First-principles data

PBE+D3(BJ) predicts that antimony substituting for selenium in beta-gold monoselenide (1 in 18) (remark: doubtful) has a unit-cell edge length a of 7.515 Å, a unit-cell edge length c of 6.605 Å and an atomic volume change ΔΩ/Ω_0 of -1.314 %. DFT (PBE) predicts that a neutral silicon monovacancy (site 2 of 2) in NbSi₂C₃ (No. 156) (24-atom cell, from the pure elements) has a formation energy of 4.82 eV. DFT (PBEsol) gives the Ru₂N (11-20) surface (No. 166) (6.8 Å film) a mean NN distance of 2.021 Å, an extent of the slab's atomic coordinates along the surface normal of 5.459 Å and a minimum atomic pair distance r_min of 1.941 Å. HSE06@PBE predicts that the β-NbNO (010) surface (7.5 Å film) has a calculated band gap E_g of 1.94 eV. When NbNO (P21/c) is measured, the band gap is 2.1 eV (film). PET-OMat-S (machine-learned potential) gives a neutral tellurium monovacancy in cadmium(II) telluride (CdTe) (No. 156) (36-atom cell, Cd-rich) a formation energy of 1.73 eV. HSE06@PBE gives AlGaInN₃ (No. 8) a calculated band gap E_g of 2.49 eV. DFT (PBEsol) predicts that SnSi₂O₆ (No. 21) has an average distance from Sn to its 4 nearest neighbors of 1.924 Å. DFT (PBEsol) gives the GaInPSb (11-20) surface (No. 160) (6.4 Å film) an EA of 4.67 eV.